Compound	Space group	Case	Functional	Remark	Result	lab value
In2Sb	P63/mmc	-	TM	doubtful	electronic density of states near the Fermi level (within about 0.2 eV) 0.330 states/eV per atom	-
Ir₂NiCoAl₄	#65	-	GGA-PBEsol	without LO-TO splitting	maximum zone-center phonon frequency (no LO-TO splitting) 444 cm-1	-
SiBr₂Cl	#12	at 1 GPa	HSE06+D3	-	mean atomic volume 31 Å³ per atom	-
Ba₃GeS₅	#215	-	HSE	doubtful: it includes the strain energy of another functional's geometry	E_f -1.7 eV/atom	-
LuWN₃	#40	-	r²SCAN	-	mass per unit volume 9.385 g/cm³; average nearest-neighbor distance ⟨d_NN⟩ 1.931 angstrom; cell parameter a 3.685 angstrom; lattice parameter b 14.54 angstrom; c 5.295 angstrom; mean Lu-site bond distance (CN = 6) 2.358 angstrom	-
Al₂BPAs₂	#156	-	mBJ	-	calculated band gap 1.0 eV	-
Hg₃STe₂	#44	keeping the Cd₃STe₂ lattice	BEEF-vdW	without LO-TO splitting	maximum zone-center phonon frequency (no LO-TO splitting) 224 cm-1	-
LiCu₂SbS₄	#121	-	GGA-PBEsol	-	Debye temperature (elastic) 287.5 K	-
Mg₂Pt₃Zn₃	#38	-	GGA-PBEsol	-	Debye temperature (elastic) 312.1 K	-
Cs₃Rb₅S₄	#6	-	HISS+SOC	-	calculated band gap 3.3 eV	-
MgBeGe₂As₄	#82	-	GGA-PBEsol	-	bulk modulus 65 GPa	-
Mg₂ZrO₄	#74	-	GGA-PBEsol	-	minimum optical phonon frequency ω_min at the Γ point (imaginary modes negative) 93.31 cm-1; average ε_∞ 3.720; n_avg (long-wavelength limit, mean over directions) 1.929	-
LiCaN	#131	-	PET-MAD-S 1.6 (machine-learned potential)	-	E_f -0.8 eV/atom	LiCaN (Pnma): formation enthalpy = -217 kJ/mol (powder, high-temperature oxide melt drop solution calorimetry)
InAlP₂	#156	-	PBEsol+D3(BJ)	-	calculated band gap 1.4 eV	In0.5Al0.5P (zincblende random alloy, F-43m): smallest direct gap = 2.6 eV (film, low-temperature optical absorption)
Ca₄CdTe₅	#139	-	GGA-PBEsol	-	E_f -1.4 eV/atom	-
InGaPSb	#31	-	GGA-PBEsol	metallic, and in good metals electrons carry most of the heat; the lattice part leaves out scattering by electrons, so may be too high	minimum optical phonon frequency ω_min at the Γ point (imaginary modes negative) 27.90 cm-1; κ_l,avg (300 K) 9.246 W/m·K; direction-averaged lattice contribution to the thermal conductivity at room temperature with every element isotopically pure 9.318 W/m·K	-
NaAuTe	#216	-	HSEsol	-	calculated band gap 0.0 eV	-
Sn₂TeS₆	#162	-	LDA	-	E_f -0.3 eV/atom	-
La₂CdPbO₄Br₂	#38	-	rSCAN	-	electron band mass 0.97 m0	-
BaYB₂O₆	#148	keeping the BaScB₂O₆ lattice	GGA-PBEsol	-	minimum optical phonon frequency ω_min at the Γ point (imaginary modes negative) -66.76 cm-1	-
GaAl4P5	I-4m2	-	PET-OMAD-S (machine-learned potential)	-	mean atomic volume 20 Å³ per atom	-
orthorhombic Cu₃Ge	-	uniaxial strain ε = -0.5% along [001]	GGA-PBEsol	-	calculated band gap 0.0 eV	-
Cs2SN2	R-3m	-	r²SCAN	-	mass per unit volume 3.722 g/cm³; average nearest-neighbor distance ⟨d_NN⟩ 2.454 angstrom; cell parameter a 5.804 angstrom; c 14.95 angstrom; mean S-site bond distance (CN = 14) 3.724 angstrom	-
MgV₂O₆	#12	-	HSE	without LO-TO splitting	maximum zone-center phonon frequency (no LO-TO splitting) 1057 cm-1	highest zone-centre phonon = 925 cm⁻¹ (powder, Raman)